Simulation summary

ordered PbS0.5Te0.5 in Pm
functional: DFT-PBE
lattice parameter along the a axis: 4.620 Å
b lattice parameter: 4.433 Å
unit cell dimension c: 6.494 Å
density: 7.171 g/cm³
average nearest-neighbor distance ⟨d_NN⟩: 2.911 Å
interaxial angle β in the conventional cell: 91.67 degrees

ordered SnS0.5Se0.5 in Pmn21
functional: rVV10
lattice parameter along the a axis: 4.156 Å
b lattice parameter: 11.70 Å
unit cell dimension c: 4.521 Å
density: 5.263 g/cm³
average nearest-neighbor distance ⟨d_NN⟩: 2.747 Å
average distance between Sn and its 3 nearest neighbours: 2.767 Å

MnS2Zn in P3m1
functional: DFT-PBE
lattice parameter along the a axis: 3.913 Å
unit cell dimension c: 12.84 Å
density: 3.598 g/cm³
average nearest-neighbor distance ⟨d_NN⟩: 2.387 Å
average distance between S and its 4 nearest neighbours: 2.400 Å

PtS2, sheet, two layers, parallel, S over a deeper S
functional: PBE+D3(BJ)
lattice parameter along the a axis: 3.555 Å
average nearest-neighbor distance ⟨d_NN⟩: 2.388 Å
vertical distance between the top and bottom atoms: 7.256 Å
interlayer separation d (center to center): 4.795 Å

BrClNi, sheet, double layer, interlayer rotation 180°, Cl–Cl eclipsed across the interface
functional: PBE+D3(BJ)
lattice parameter along the a axis: 3.550 Å
average nearest-neighbor distance ⟨d_NN⟩: 2.445 Å
vertical distance between the top and bottom atoms: 8.644 Å
interlayer separation d (center to center): 5.915 Å

AsBiSe2Te, sheet
functional: PBE+D3(BJ)
lattice parameter along the a axis: 4.020 Å
average nearest-neighbor distance ⟨d_NN⟩: 2.832 Å
vertical distance between the top and bottom atoms: 6.852 Å

MoSe2, sheet, double layer, interlayer rotation 180°, Se at the Mo top site
functional: rev-vdW-DF2
lattice parameter along the a axis: 3.301 Å
average nearest-neighbor distance ⟨d_NN⟩: 2.538 Å
vertical distance between the top and bottom atoms: 9.873 Å
interlayer separation d (center to center): 6.519 Å

GeBrI, sheet, two layers, turned 180°, I over I
functional: rev-vdW-DF2
lattice parameter along the a axis: 4.130 Å
average nearest-neighbor distance ⟨d_NN⟩: 2.899 Å
vertical distance between the top and bottom atoms: 9.996 Å
interlayer separation d (center to center): 6.614 Å

hcp Cd
functional: DFT-PBE
lattice parameter along the a axis: 3.035 Å
unit cell dimension c: 5.692 Å
density: 8.220 g/cm³
average nearest-neighbor distance ⟨d_NN⟩: 3.035 Å
average distance between Cd and its 12 nearest neighbours: 3.189 Å
experiment: a = 2.973, c = 5.618 Å (hcp, 300 K), density 8.64 g/cm³ (given as specific gravity)

BTaO4 in I41/amd
functional: DFT-PBEsol
lattice parameter along the a axis: 6.221 Å
unit cell dimension c: 5.484 Å
density: 8.004 g/cm³
average nearest-neighbor distance ⟨d_NN⟩: 1.566 Å
average distance between Ta and its 8 nearest neighbours: 2.069 Å
experiment: a = 6.213, c = 5.486 Å (diffraction), density 7.86 g/cm³ (behierite)

Ag2As2EuSr in P-3m1
functional: DFT-PBEsol
lattice parameter along the a axis: 4.474 Å
unit cell dimension c: 8.048 Å
density: 7.202 g/cm³
average nearest-neighbor distance ⟨d_NN⟩: 2.813 Å
average distance between Ag and its 3 nearest neighbours: 2.583 Å

Ti2AlN in P63/mmc
functional: DFT-PBE
lattice parameter along the a axis: 2.995 Å
unit cell dimension c: 13.64 Å
density: 4.285 g/cm³
average nearest-neighbor distance ⟨d_NN⟩: 2.272 Å
average distance between N and its 6 nearest neighbours: 2.085 Å
experiment: a = 2.99, c = 13.61 Å, density 4.31 g/cm³ (H phase, 298 K, from X-ray lattice parameters)

InBAl2Sb2P2 in Pmm2
functional: DFT-PBEsol
lattice parameter along the a axis: 3.941 Å
b lattice parameter: 8.093 Å
unit cell dimension c: 5.726 Å
density: 4.410 g/cm³
average nearest-neighbor distance ⟨d_NN⟩: 2.332 Å
average distance between P and its 4 nearest neighbours: 2.387 Å

Si3H, sheet, two layers, parallel, H over Si
functional: rev-vdW-DF2
lattice parameter along the a axis: 3.850 Å
vertical distance between the top and bottom atoms: 21.40 Å
interlayer separation d (center to center): 11.30 Å

NbSeTe, sheet, double layer, interlayer rotation 180°, Se at the Te top site
functional: PBE+D3(BJ)
lattice parameter along the a axis: 3.527 Å
average nearest-neighbor distance ⟨d_NN⟩: 2.657 Å
vertical distance between the top and bottom atoms: 10.57 Å
interlayer separation d (center to center): 7.051 Å

SSb2SeTe, sheet, parallel-stacked bilayer, Te on top of Se
functional: PBE+D3(BJ)
lattice parameter along the a axis: 4.045 Å
average nearest-neighbor distance ⟨d_NN⟩: 2.856 Å
vertical distance between the top and bottom atoms: 16.39 Å
interlayer separation d (center to center): 9.526 Å

Co3Ir in P63/mmc
functional: DFT-PBE
lattice parameter along the a axis: 5.136 Å
unit cell dimension c: 4.124 Å
density: 13.01 g/cm³
average nearest-neighbor distance ⟨d_NN⟩: 2.524 Å
average distance between Ir and its 12 nearest neighbours: 2.563 Å

WSe2, sheet, two layers, turned 180°, Se over Se
functional: rev-vdW-DF2
lattice parameter along the a axis: 3.300 Å
average nearest-neighbor distance ⟨d_NN⟩: 2.544 Å
vertical distance between the top and bottom atoms: 10.51 Å
interlayer separation d (center to center): 7.141 Å

AuPtY2Zn2 in P4mm, (1+1) SL
functional: DFT-PBEsol
remark: doubtful: the k-mesh, or the interpolation on it, may be too coarse
lattice parameter along the a axis: 3.536 Å
unit cell dimension c: 9.151 Å

Zn2AsBr, sheet, two layers, parallel, Br over Zn
functional: PBE+D3(BJ)
lattice parameter along the a axis: 4.122 Å
average nearest-neighbor distance ⟨d_NN⟩: 2.446 Å
vertical distance between the top and bottom atoms: 10.43 Å
interlayer separation d (center to center): 6.814 Å

TiReS2Te2 in P3m1
functional: rev-vdW-DF2
lattice parameter along the a axis: 3.463 Å
unit cell dimension c: 12.73 Å
density: 6.952 g/cm³
average nearest-neighbor distance ⟨d_NN⟩: 2.528 Å
average distance between Te and its 3 nearest neighbours: 2.752 Å

BiSbSeTe2, sheet, double layer, interlayer rotation 180°, Te at the Bi top site
functional: PBE+D3(BJ)
lattice parameter along the a axis: 4.225 Å
average nearest-neighbor distance ⟨d_NN⟩: 2.977 Å
vertical distance between the top and bottom atoms: 17.42 Å
interlayer separation d (center to center): 10.06 Å

ordered SnSe0.5S1.5 in C2
functional: DFT-r2SCAN
lattice parameter along the a axis: 11.61 Å
b lattice parameter: 5.916 Å
unit cell dimension c: 6.008 Å
density: 3.833 g/cm³
average nearest-neighbor distance ⟨d_NN⟩: 2.433 Å
interaxial angle β in the conventional cell: 119.9 degrees

MoSeTe, sheet, two layers, turned 180°, Te over Mo
functional: rev-vdW-DF2
lattice parameter along the a axis: 3.419 Å
average nearest-neighbor distance ⟨d_NN⟩: 2.606 Å
vertical distance between the top and bottom atoms: 10.29 Å
interlayer separation d (center to center): 6.807 Å